SrV2MoO8 (space group C2/m, No. 12), ε_biax = -0.75% in the (010) plane
functional: PBEsol
largest local magnetic moment (spin contribution): 0.974 μ_B
E(ε) − E(0): 0.659 meV atom⁻¹
average in-plane stress (tensile positive): -0.757 GPa

SiO2 (space group P6322, No. 182), -2.4% strain along [11-20], no Poisson relaxation
functional: SevenNet-l3i5 (machine-learned potential)
remark: doubtful: the cells may differ in a second way, such as a distortion that only some of them made, so their differences needn't come from the stated change
E(ε) − E(0): 1.493 meV atom⁻¹
uniaxial stress (+ tensile, − compressive): -1.286 GPa

La2ZnIrO6 (space group P21/c, No. 14)
functional: r2SCAN
a-axis lattice constant: 5.586 Å
lattice constant b: 5.749 Å
c: 9.636 Å
theoretical density: 8.282 g/cm3
mean nearest-neighbour (NN) spacing: 2.109 Å
β angle of the conventional unit cell: 125.1 degrees
measured: a = 5.591, b = 5.687, c = 7.931 Å (monoclinic double perovskite, 300 K, P21/n setting, neutron powder diffraction, on the paper's own axes)

Al8P5Sb3 (space group Amm2)
functional: HSE06
longitudinal sound speed in the polycrystalline material: 6.355 km/s
transverse acoustic velocity v_T in polycrystalline form: 3.609 km/s
Debye temperature derived from elastic moduli: 417.1 K

RbMgSb (space group P4/nmm, No. 129)
functional: LDA
volume: 31.5 Å³/atom

GaAl2B2As5 (space group R3m, No. 160)
functional: HSE06
theoretical minimum direct band gap: 1.019 eV
median optical transition energy: 5.445 eV

Mo2SSe3 (space group Pmm2, No. 25)
functional: r2SCAN+D3(BJ)
volume: 19.8 Å³/atom

Co3Si (space group Cmcm, No. 63)
functional: HSE06
remark: doubtful: it relaxed to a cell whose proportions differ from the given one's by over 8%
average DOS within approximately ±0.2 eV of the Fermi level: 0.149 states/eV per atom
spin polarisation near the Fermi level: 67.09 %
largest local magnetic moment (spin contribution): 1.793 μ_B

Sr3MoSe6 (space group P21/c, No. 14)
functional: PET-MAD-S 1.6 (machine-learned potential)
K_0: 41 GPa

rock-salt RbF
functional: GW (G0W0@PBE)
theoretical bandgap: 9.02 eV
measured: band gap = 10.3 eV (rock salt, mostly low-temperature values)

C10H6B2F4N4 (space group C2/m)
functional: GW (G0W0@r2SCAN)
theoretical bandgap: 6.68 eV

PdB (space group Cmcm, No. 63)
functional: PBEsol
average DOS within approximately ±0.2 eV of the Fermi level: 0.330 states/eV per atom
mean carrier speed at the Fermi energy: 5.436 10⁵ m/s

FePt3 (space group P4/mmm, No. 123)
functional: HSE06
net magnetic moment μ: 0.00 μ_B/atom
measured: Fe0.25Pt0.75 (alloy, Fm-3m): saturation moment per atom = 0.94 μB (4.2 K, magnetization)

Ba5V5O14 (space group P-3m1), at 4 GPa
functional: r2SCAN
volume: 14.0 Å³/atom

MgMnF6 (space group P312)
functional: HSE06
remark: doubtful: it includes the strain energy of another functional's geometry
formation energy: -2.87 eV per atom

CdHgV2O6 (space group P1, No. 1), P1 ordered phase, 50% dissimilar pairs
functional: HSE06
theoretical bandgap: 2.68 eV

Pb6HgSTe6 (space group R3m, No. 160)
functional: PBEsol
remark: doubtful: the gap is so narrow that the bands may be inverted
harmonic mean of the directional hole effective masses: 0.275 m_e

LaSeBr (space group Pnma, No. 62), with the lattice vectors of LaSeCl
functional: MN12-SX
theoretical bandgap: 1.92 eV

PtNO2F6 (space group Cmmm, No. 65)
functional: r2SCAN+D3(BJ)
average DOS within approximately ±0.2 eV of the Fermi level: 0.548 states/eV per atom
spin polarisation near the Fermi level: -94.28 %
largest local magnetic moment (spin contribution): 0.478 μ_B

TiMoReTe6 (space group P3m1, No. 156)
functional: LDA
remark: doubtful
average DOS within approximately ±0.2 eV of the Fermi level: 0.475 states/eV per atom

V2NbCo3 (space group P4/mmm, No. 123)
functional: SevenNet-0 (machine-learned potential)
remark: doubtful: it relaxed to a cell whose proportions differ from the given one's by over 8%
K_0: 167 GPa

cubic LaAlO3 (space group Pm-3m, No. 221), +2% biaxial strain in (001), no Poisson relaxation
functional: HSE06@PBE
theoretical bandgap: 4.89 eV
measured: unstrained LaAlO3 (perovskite): band gap = 5.6 eV (d-state bandgap)

Cs3RhCl6 (space group R-3, No. 148)
functional: optB88-vdW
remark: doubtful: it includes the strain energy of another functional's geometry
formation energy: -1.87 eV per atom

NbSe2Cl2, freestanding sheet, uniaxial strain of +1% in the sheet plane, transverse to the shortest primitive vector
functional: HLE17
ionization potential (IP): 6.87 eV